DFT results

## rock salt strontia in Fm-3m
r2SCANh results
mean atomic volume: 17.1 Å3/atom
observed: volume = 17.19 Å³/atom (298 K, diffraction)

## Ba2ZnSb2 in Ibam
HSEsol results
mean atomic volume: 34.9 Å3/atom
observed: volume = 35.37 Å³/atom (200 K, diffraction)

## Na4TeO5 in P-1
r2SCAN meta-GGA results
mean atomic volume: 12.1 Å3/atom
observed: volume = 11.88 Å³/atom (diffraction)

## Cd2OS in Pna21
r2SCAN+U results
mean atomic volume: 20.3 Å3/atom

## perovskite gadolinium manganite
r2SCAN+U results
mean atomic volume: 11.7 Å3/atom
observed: volume = 11.59 Å³/atom (diffraction)

## NiGe(BO3)2 in R-3
HSE06 hybrid DFT results
mean atomic volume: 8.6 Å3/atom

## ScNi5 in P6/mmm
r2SCAN meta-GGA results
mean atomic volume: 12.5 Å3/atom
observed: volume = 12.34 Å³/atom (diffraction)

## Ti2MoAl in P4/mmm
r2SCAN meta-GGA results
mean atomic volume: 16.1 Å3/atom

## ordered BeTe0.5Se0.5 in I-42d
r2SCAN+rVV10 results
mean atomic volume: 19.6 Å3/atom

## ScV2O6 in Cm
r2SCAN+U results
mean atomic volume: 13.4 Å3/atom

## Ti6Co7Al17 in Fm-3m
r2SCAN meta-GGA results
mean atomic volume: 13.6 Å3/atom

## Cr2Rh3 in I4/mmm
r2SCAN meta-GGA results
mean atomic volume: 13.5 Å3/atom

## NaSrPO4 in P61
r2SCAN meta-GGA results
mean atomic volume: 13.9 Å3/atom

## Cu5O2(AsO4)2 in P-1
r2SCAN+U results
mean atomic volume: 12.0 Å3/atom

## MnSiO3 in C2/c
HSE06 hybrid DFT results
mean atomic volume: 11.8 Å3/atom
observed: MnSiO3 (P-1): volume = 11.60 Å³/atom (diffraction)

## Zn3In2O6 in P1
HSE06 hybrid DFT results
mean atomic volume: 12.7 Å3/atom

## Sr3Al2As4 in C2/c
r2SCAN+rVV10 results
mean atomic volume: 26.6 Å3/atom

## BiMnO(AsO4) in P-1
r2SCAN+U results
mean atomic volume: 13.9 Å3/atom

## CoNi6Al in P4/mmm
r2SCAN meta-GGA results
mean atomic volume: 10.8 Å3/atom

## Cd2Ge2AsP3 in C2
r2SCAN+rVV10 results
mean atomic volume: 22.9 Å3/atom

## scandium(III) oxide (Sc2O3) in P-3m1
r2SCAN meta-GGA results
mean atomic volume: 11.0 Å3/atom
observed: Sc2O3 (Ia-3): volume = 11.92 Å³/atom (diffraction)

## SrB2S4 in R-3
r2SCAN meta-GGA results
mean atomic volume: 22.6 Å3/atom
observed: volume = 21.93 Å³/atom (diffraction)

## ZnBeO2 in Pmc21
r2SCAN meta-GGA results
mean atomic volume: 9.1 Å3/atom

## Ni4Sb in I4/m
r2SCAN meta-GGA results
mean atomic volume: 12.1 Å3/atom

## Sr2Nb2O7 in P21
r2SCAN meta-GGA results
mean atomic volume: 13.8 Å3/atom
observed: Sr2Nb2O7 (Cmc21): volume = 13.58 Å³/atom (diffraction)

## Mo3Zn2N in P4132
r2SCANh results
mean atomic volume: 12.8 Å3/atom

## HfCuGa in P63mc
MS2 results
mean atomic volume: 15.8 Å3/atom

## Sc4GeN3 in P63/mmc
r2SCAN+rVV10 results
mean atomic volume: 13.2 Å3/atom

## post-spinel NaMn2O4
r2SCAN+U results
mean atomic volume: 10.1 Å3/atom

## Sn2OF5 in C2/m
r2SCAN meta-GGA results
mean atomic volume: 14.3 Å3/atom
observed: volume = 14.19 Å³/atom (293 K, diffraction)

## cesium hypophosphite (CsH2PO2) in Pnma
r2SCAN meta-GGA results
mean atomic volume: 18.5 Å3/atom
observed: volume = 18.31 Å³/atom (298 K, diffraction)

## Cs2Pt3Se4 in Fmmm
HSE06 hybrid DFT results
mean atomic volume: 30.6 Å3/atom